DFT results

SnO (space group Pmn2₁), two-dimensional crystal, 4L; LDA; ionization potential (IP) 5.1 eV; vs observed: SnO (P4/nmm): ionisation energy = 4.65 eV (film, p-type, measured in air, photoelectron spectroscopy in air)
GaAgCs₂F₆(110) surface (space group Fm3̄m), 12.7 Å thick layer; PBE; ionization potential (IP) 6.4 eV
GaP(110) surface, 11.7 Å thick layer; PBEsol; ionization potential (IP) 5.4 eV; vs observed: ionisation energy = 6.01 eV ((110) face)
Au₂O₃(010) surface (space group Fdd2), 12.8 Å thick layer; PBE+D3; ionization potential (IP) 6.5 eV
open-framework Si (Si24), (001) surface plane, slab thickness 12.7 Å, H-passivated; HSE06; ionization potential (IP) 4.8 eV
WMoS₂Se₂, two-dimensional crystal; PBE (remark: doubtful); ionization potential (IP) 5.9 eV
BiSbSe2Te, sheet; PBEsol; ionization potential (IP) 5.6 eV
Ga₃AsSb₂(100) surface (space group I4̄m2), 4.2 Å thick layer; HSE06; ionization potential (IP) 5.2 eV
1T-HfSe₂ (space group P3̄m1), two-dimensional crystal, 4L; HSE06; ionization potential (IP) 5.9 eV
AlScIn₂N₄(010) surface (space group Cm), 3.4 Å thick layer; HSEsol; ionization potential (IP) 5.6 eV
ordered Ge₀.₅Si₀.₅O₂(100) surface (space group Pmn2₁), 5.6 Å thick layer; PBE+D3(BJ); ionization potential (IP) 8.1 eV
CdHgTe2 (space group R3m), (11-20) surface, 6.9 Å film; HSE06; ionization potential (IP) 5.5 eV
Ga2NAs (space group P3m1), (11-20) surface, 7.3 Å film; PBE+D3(BJ); ionization potential (IP) 5.0 eV
ordered InTe₀.₅Se₀.₅ (space group R3m), two-dimensional crystal, 2L; PBE+D3 (remark: doubtful); ionization potential (IP) 5.1 eV
SnSb₂S₂Te₂, two-dimensional crystal, in-plane strain ε_xx = ε_yy = -0.5%; HSE06 (remark: doubtful); ionization potential (IP) 4.7 eV
MgZnO2 (space group Cm), (010) surface, 4.9 Å film; LDA; ionization potential (IP) 5.7 eV
SnSSe (space group C2/m), sheet, 3 layers; LDA; ionization potential (IP) 6.2 eV
ordered Sn₀.₄Ge₀.₆(100) surface (space group C2/m), slab thickness 12.5 Å, H-passivated; vdW-DF-C09; ionization potential (IP) 4.5 eV
AlScO₃(100) surface (space group C2/m), 12.5 Å thick layer; r2SCAN; ionization potential (IP) 6.8 eV
tetragonal YOCl(100) surface, 7.8 Å thick layer; PBEsol; ionization potential (IP) 5.9 eV
14H-CdI₂, two-dimensional crystal, 1-layer slab; HSE06@PBE; ionization potential (IP) 6.9 eV
BaSbBr(010) surface (space group Fdd2), 7.7 Å thick layer; PW91; ionization potential (IP) 3.1 eV
ordered Mg₀.₆Zn₀.₄O(110) surface (space group I4/mmm), 8.5 Å thick layer; r²SCAN+D3(BJ)-ATM; ionization potential (IP) 5.1 eV
AlAs(110) surface, 10.1 Å thick layer; PBE; ionization potential (IP) 5.3 eV; vs observed: AlAs (F-43m): ionisation energy = 6 eV
BiSnSbTe₄, two-dimensional crystal; PBE; ionization potential (IP) 5.1 eV
ordered Si₀.₅Ge₀.₅(0001) surface (space group R3̄m), slab thickness 19.4 Å, H-passivated; r2SCAN; ionization potential (IP) 4.7 eV
ordered GaP₀.₅As₀.₅(100) surface (space group Pmn2₁), 5.9 Å thick layer; revPBE+D3; ionization potential (IP) 5.0 eV
AlGaInP₃(010) surface (space group Imm2), 5.9 Å thick layer; PBEsol; ionization potential (IP) 5.3 eV
Sc₃BiSe₂Te₃S, neutral Se-site vacancy (next to 2 Bi and 4 Sc) in a sheet, supercell of 20 atoms; LDA (remark: doubtful); ionization potential (IP) 5.2 eV
AlBN₂(112̄0) surface (space group P3m1), 8.6 Å thick layer; PBEsol+D3(BJ); ionization potential (IP) 5.2 eV
AlN(110) surface (space group F4̄3m), 9.3 Å thick layer; r2SCAN; ionization potential (IP) 5.8 eV; vs observed: AlN (P63mc): ionisation energy = 9.5 eV (air-exposed epitaxial film, unchanged after sputter and anneal, synchrotron ARUPS)
SnSi₂CGe₂(010) surface (space group Cm), 7.4 Å thick layer; PBE; ionization potential (IP) 4.6 eV